coesite (SiO2), -1% biaxial strain in the (100) plane by Vashishta (force field) -> E_strained − E_unstrained 0.705 meV/atom, ⟨σ∥⟩ (tension positive) -0.966 GPa
MgHf2C (space group R3m) by HISS -> D(E) averaged from about 0.2 eV below to about 0.2 eV above EF 0.429 states/eV per atom, average Fermi velocity 4.871 10⁵ m/s
Bi2Zn2InTl (space group Cm) by hybrid DFT (HSE06) (remark: doubtful: it includes the strain energy of another functional's geometry) -> enthalpy of formation 0.12 eV atom⁻¹
C4H20Cl6Ir2O6 (space group P-1), at 4 GPa by TASK -> calculated lowest direct bandgap 2.798 eV
NiCe (space group Cmcm), +0.5% uniaxial strain along [010] by DFT (r2SCAN) -> lattice parameter a 3.527 Å, b lattice parameter 10.95 Å, length of lattice vector c 4.160 Å, volumetric mass density 8.220 g/cm^3, average nearest-neighbour interatomic distance 2.755 Å, shortest Ce–X distance (X in the first shell) 2.791 Å [lab value: NiCe (Cmcm): a = 3.77, b = 10.46, c = 4.37 Å (295 K, on the paper's own axes)]
Ti5Co4Al (space group P4/mmm) by DFT (r2SCAN) (remark: doubtful) -> D(E) averaged from about 0.2 eV below to about 0.2 eV above EF 0.703 states/eV per atom, spin polarization near the Fermi level 33.96 %
SnFe5 (space group P-3m1) by PBEsol+SOC -> magnetization M 1.86 μ_B/atom
MgCd3SeTe3 (space group P3m1) by AK13 -> hole eff. mass (directional harmonic avg.) 0.473 m_0
Ni9FeMn2 (space group P-3m1) by MS-B86bl -> D(E) averaged from about 0.4 eV below to about 0.4 eV above EF 0.564 states/eV per atom, spin polarization near the Fermi level -25.69 %, largest on-site spin moment 3.538 μ_B
Mn2P (space group I4/mcm) by RPA@r2SCAN -> enthalpy of formation -0.24 eV atom⁻¹
InNbP2O8 (space group C2/m), at 6 GPa by HSE06+BSE -> median photon energy hν for optical transitions 5.835 eV
MgZnSe2 (space group Cm) by SG4 -> total-energy difference E − E(ordered Pmc21) 5.994 meV/atom